| formula | symmetry | functional | result | expt. |
|---|---|---|---|---|
| LiOsWO6 | P42nm | DFT-r2SCAN | electron density of states mass 5.7 m_e; effective density of conduction states at 300 K 3.4e+20 per cm³; distance to the next conduction band of its spin 0.00 eV; hole mass 3.0 m_e; hole density of states mass 6.8 m_e; effective density of valence states at 300 K 4.5e+20 per cm³ | - |
| BaSbTe3 | P212121, no. 19 | r²SCAN+rVV10 | electron density of states mass 0.65 m_e; effective density of conduction states at 300 K 1.3e+19 per cm³; distance to the next conduction band 0.00 eV; hole mass 0.62 m_e; hole density of states mass 1.1 m_e; effective density of valence states at 300 K 2.8e+19 per cm³ | - |
| β′-LiNiPO4 | - | r²SCAN+U | electron density of states mass 8.9 m_e; effective density of conduction states at 300 K 6.7e+20 per cm³; distance to the next conduction band of its spin 0.00 eV; hole mass 1.7 m_e; hole density of states mass 1.8 m_e; effective density of valence states at 300 K 6e+19 per cm³ | - |
| CsAg2CeBr6 | R3, no. 146 | r²SCAN+U | electron density of states mass 30 m_e; effective density of conduction states at 300 K 4.2e+21 per cm³; distance to the next conduction band of its spin 0.00 eV; distance to the conduction bottom of the other spin 0.41 eV; hole mass 2.3 m_e; hole density of states mass 5.4 m_e | - |
| C13H14BrNO4 | C2, no. 5 | r²SCAN+rVV10 | electron density of states mass 12 m_e; effective density of conduction states at 300 K 1e+21 per cm³; distance to the next conduction band 0.03 eV; hole mass 23 m_e; hole density of states mass 12 m_e; effective density of valence states at 300 K 9.8e+20 per cm³ | - |
| Rb3CaMn2F9 | P-3m1, no. 164 | r²SCAN+U | electron density of states mass 0.50 m_e; effective density of conduction states at 300 K 8.9e+18 per cm³; distance to the next conduction band of its spin 1.20 eV; hole density of states mass 43 m_e; effective density of valence states at 300 K 7.1e+21 per cm³; distance to the next valence band of its spin 0.00 eV | - |
| CaLa2S4 | Pnma, no. 62 | r²SCAN+rVV10 | electron density of states mass 0.73 m_e; effective density of conduction states at 300 K 1.6e+19 per cm³; distance to the next conduction band 0.18 eV; hole mass 1.3 m_e; hole density of states mass 2.6 m_e; effective density of valence states at 300 K 1e+20 per cm³ | - |
| C28H26N4O4 | P-1 | r²SCAN+rVV10 | electron density of states mass 6.7 m_e; effective density of conduction states at 300 K 4.3e+20 per cm³; distance to the next conduction band 0.96 eV; hole mass 13 m_e; hole density of states mass 7.6 m_e; effective density of valence states at 300 K 5.2e+20 per cm³ | - |
| RbRe3Br10 | C2/m, no. 12 | r²SCAN+rVV10 | electron density of states mass 9.8 m_e; effective density of conduction states at 300 K 7.7e+20 per cm³; distance to the next conduction band 0.00 eV; hole mass 12 m_e; hole density of states mass 11 m_e; effective density of valence states at 300 K 9.1e+20 per cm³ | - |
| defect chalcopyrite CdGa2S4 | - | DFT-r2SCAN | electron density of states mass 0.24 m_e; effective density of conduction states at 300 K 3e+18 per cm³; distance to the next conduction band 1.16 eV; hole mass 1.3 m_e; hole density of states mass 5.0 m_e; effective density of valence states at 300 K 2.8e+20 per cm³ | hole mass = 0.59 m_e (single crystal, 10 K, analysis of measured exciton spectra) |
| CsK2BAs2 | C2/c, no. 15 | r²SCAN+rVV10 | electron density of states mass 0.48 m_e; effective density of conduction states at 300 K 8.4e+18 per cm³; distance to the next conduction band 0.76 eV; hole mass 1.2 m_e; hole density of states mass 1.4 m_e; effective density of valence states at 300 K 4.1e+19 per cm³ | - |
| CdFe2F6 | P42/mnm, no. 136 | r²SCAN+U | electron density of states mass 0.51 m_e; effective density of conduction states at 300 K 9.2e+18 per cm³; distance to the next conduction band of its spin 1.43 eV; hole mass 24 m_e; hole density of states mass 16 m_e; effective density of valence states at 300 K 1.7e+21 per cm³ | - |
| C22H24CdCl2N8O2S2 | P-1, no. 2 | r²SCAN+rVV10 | electron density of states mass 8.8 m_e; effective density of conduction states at 300 K 6.6e+20 per cm³; distance to the next conduction band 0.02 eV; hole mass 12 m_e; hole density of states mass 12 m_e; effective density of valence states at 300 K 1.1e+21 per cm³ | - |
| C4H6N2O4S | P-1, no. 2 | r²SCAN+rVV10 | electron density of states mass 3.8 m_e; effective density of conduction states at 300 K 1.8e+20 per cm³; distance to the next conduction band 0.12 eV; hole mass 32 m_e; hole density of states mass 19 m_e; effective density of valence states at 300 K 2.1e+21 per cm³ | - |
| C11H7NO2 | P-1, no. 2 | r²SCAN+rVV10 | electron density of states mass 8.4 m_e; effective density of conduction states at 300 K 6.1e+20 per cm³; distance to the next conduction band 0.06 eV; hole mass 5.0 m_e; hole density of states mass 5.6 m_e; effective density of valence states at 300 K 3.3e+20 per cm³ | - |
| CsFeS2 | Immm, no. 71 | r²SCAN+rVV10 | electron density of states mass 6.7 m_e; effective density of conduction states at 300 K 4.3e+20 per cm³; distance to the next conduction band of its spin 0.01 eV; hole mass 1.5 m_e; hole density of states mass 3.4 m_e; effective density of valence states at 300 K 1.6e+20 per cm³ | - |
| AgInCr4Se8 | F-43m, no. 216 | DFT-r2SCAN | electron density of states mass 0.082 m_e; effective density of conduction states at 300 K 5.9e+17 per cm³; distance to the next conduction band of its spin 1.29 eV; distance to the conduction bottom of the other spin 0.43 eV; hole mass 2.5 m_e; hole density of states mass 4.5 m_e | - |
| Ca6N3HI2 | P-3m1, no. 164 | DFT-r2SCAN | electron density of states mass 2.3 m_e; effective density of conduction states at 300 K 9e+19 per cm³; distance to the next conduction band 0.13 eV; hole mass 2.8 m_e; hole density of states mass 3.6 m_e; effective density of valence states at 300 K 1.7e+20 per cm³ | - |
| C10H10N4PtS4 | P-1, no. 2 | r²SCAN+rVV10 | electron density of states mass 7.2 m_e; effective density of conduction states at 300 K 4.9e+20 per cm³; distance to the next conduction band 0.34 eV; hole mass 30 m_e; hole density of states mass 13 m_e; effective density of valence states at 300 K 1.1e+21 per cm³ | - |
| K2BiScTe4 | P2/m | r²SCAN+rVV10 | electron density of states mass 1.8 m_e; effective density of conduction states at 300 K 5.9e+19 per cm³; distance to the next conduction band 0.13 eV; hole mass 1.4 m_e; hole density of states mass 1.8 m_e; effective density of valence states at 300 K 6.3e+19 per cm³ | - |
| LiSr2SiO4F | P21/m, no. 11 | DFT-r2SCAN | electron density of states mass 0.49 m_e; effective density of conduction states at 300 K 8.5e+18 per cm³; distance to the next conduction band 0.70 eV; hole mass 2.4 m_e; hole density of states mass 4.9 m_e; effective density of valence states at 300 K 2.7e+20 per cm³ | - |
| LaAlO3 | C2/c, no. 15 | DFT-r2SCAN | electron density of states mass 5.7 m_e; effective density of conduction states at 300 K 3.4e+20 per cm³; distance to the next conduction band 0.00 eV; hole mass 3.6 m_e; hole density of states mass 7.3 m_e; effective density of valence states at 300 K 4.9e+20 per cm³ | - |
| Ba2MnS3 | Cmcm | r²SCAN+rVV10 | electron density of states mass 0.62 m_e; effective density of conduction states at 300 K 1.2e+19 per cm³; distance to the next conduction band of its spin 0.34 eV; hole mass 2.9 m_e; hole density of states mass 4.5 m_e; effective density of valence states at 300 K 2.4e+20 per cm³ | - |
| ZnGa2Te4 | I-42m, no. 121 | r²SCAN+rVV10 | electron density of states mass 0.44 m_e; effective density of conduction states at 300 K 7.3e+18 per cm³; distance to the next conduction band 0.95 eV; hole mass 0.41 m_e; hole density of states mass 1.2 m_e; effective density of valence states at 300 K 3.1e+19 per cm³ | - |